Simulation summary

Within HSE06 hybrid DFT, rutile GeO2 (P4_2/mnm, #136) is found to have a computed smallest direct gap of 3.429 eV. Experiment gives it a band gap of 4.68 eV (rutile).
Within DFT (PBEsol), a (010) film of TiGeSi (about 9 Å thick (on the ordered crystal's own axes)) is found to have a lattice constant a of 4.838 Å, a lattice constant b of 4.838 Å, a mean distance to the nearest neighbour of 2.539 Å and a height between the outermost atoms of 6.694 Å.
The (110) surface of 3C-SiC (F-43m) (9.3 Å film, hydrogen-capped) was studied in PBE+D3 (remark: doubtful: it includes the strain energy of another functional's geometry), where its surface energy relative to the bulk and H2 molecules equals 0.074 J/m².
The (1 0 0) surface plane of FeCoNi intermetallic (I4mm, #107) (6.1-Å-thick slab) was studied in DFT-LDA, where its density of states within about 0.2 eV of the Fermi level equals 1.088 states/eV per atom, its spin polarisation near the Fermi level equals -65.86 % and its largest spin moment on one atom equals 2.960 μB.
orthorhombic SrZrO3 (Pnma, #62) was studied in DFT (PBE) (remark: doubtful: it includes the strain energy of another functional's geometry), where its formation energy equals -3.4 eV per atom. In the lab, it shows a formation enthalpy of -1768 kJ/mol (orthorhombic perovskite, powder, 298.15 K, emf third-law analysis combined with binary oxide data).
Within PBE+D3(BJ), a 2D sheet of alpha-SnO (P4/nmm, #129) (2-layer stack) is found to have a cleavage energy of 0.6 J/m².
Within HSE06@PBE, the v_O^0 defect in antifluorite Li2O (24-atom host supercell) is found to have a computed widest gap near the Fermi level of 3.046 eV and a computed gap between filled and empty levels of 2.818 eV. Measurements on undoped Li2O (Fm-3m) find a band gap of 8.0 eV.
Within DFT-LDA, the (1 0 0) surface plane of KAuCl4 (potassium gold chloride) (I4/mcm, #140) (7.1-Å-thick slab) is found to have a surface energy of 0.2 J/m².
The (0 1 0) surface plane of ordered Sn0.5Ge0.5O2 (Cmmm, #65) (13.1-Å-thick slab) was studied in PBE+D3(BJ) (remark: doubtful: it includes the strain energy of another functional's geometry), where its surface energy equals 1.2 J/m².
Within DFT (PBEsol), a neutral Li interstitial in HfZrGeSnO8 (I-4) (24-atom cell, from the pure elements) is found to have a formation energy of 0.6 eV.
Within DFT (PBEsol), TiTaRu2 intermetallic (P4/mmm, #123) (remark: without LO-TO splitting) is found to have a highest zone-center phonon frequency of 276 cm⁻¹.
WMo2Re2S10 (tungsten molybdenum rhenium sulfide) (Cm, #8) was studied in PBE+D3(BJ), where its density of states within about 0.4 eV of the Fermi level equals 0.207 states/eV per atom.
A neutral N vacancy (site 5 of 5) in Al6N5P (P3m1) (36-atom cell) was studied in DFT (PBEsol), where its mean outward shift of the defect site's first shell of neighbours equals -0.030 Å and its largest shift of a host atom equals 0.134 Å.
Within DFT (PBEsol), the Cd_In defect in Zr2InC MAX phase (P6_3/mmc, #194) (1 of 8 replaced) is found to have a lattice constant a of 3.328 Å, a lattice constant c of 14.95 Å, a mean distance from the doped site to its 12 nearest neighbours of 3.241 Å and a change in volume per atom of -0.001 %.
Within MACE-MPA-0 (machine-learned potential), KNaSb2O6 (R3, #146) is found to have a volume of 15 Å³ per atom.
Within DFT (PBE), the Li_i^0 defect in alpha-Zn3P2 (P4_2/nmc, #137) (P-rich environment, 40 atoms per supercell) is found to have a formation energy of -0.4 eV.
The (0 1 0) surface plane of M'-YTaO4 (P2/c, #13) (10.8-Å-thick slab) was studied in DFT (PBE), where its electron affinity equals 3.3 eV.
A neutral O vacancy (next to 2 Nb) in ZrNbO4 (P-4m2) (24-atom cell, from the pure elements) was studied in DFT (PBE), where its formation energy equals 4.4 eV.
The v_Hf^0 defect in HfZrTi2N4 (hafnium zirconium titanium nitride) (Pmmm, #47) (32-atom host supercell) was studied in DFT (PBEsol), where its density of states within about 0.4 eV of the Fermi level equals 0.386 states/eV per atom.
The (1 0 0) surface plane of Nb2Mo3 intermetallic (C2/m, #12) (6.5-Å-thick slab) was studied in r²SCAN+rVV10, where its work function equals 4.1 eV.
Within r2SCAN meta-GGA, the Se_Te^0 defect in PtSeTe (P3m1, #156) (27-atom supercell, elemental reference states) (remark: doubtful: it includes the strain energy of another functional's geometry) is found to have a formation energy of 0.0 eV.
A sheet of Mo2SSe3 (C2/m) (1 layer) was studied in PBE0@PBE (remark: doubtful), where its electron affinity equals 3.3 eV.
Within vdW-DF-cx, a 2D sheet of Cd2In2O5 (cadmium indium oxide) (P-3m1, #164) (2-layer stack) is found to have an electron affinity of 7.1 eV.
Within PET-OMat-S+D3(BJ) (machine-learned potential), a 2D sheet of ordered In0.5Ga0.5Se (C2/m, #12) (2-layer stack) is found to have a cleavage energy of 0.4 J/m².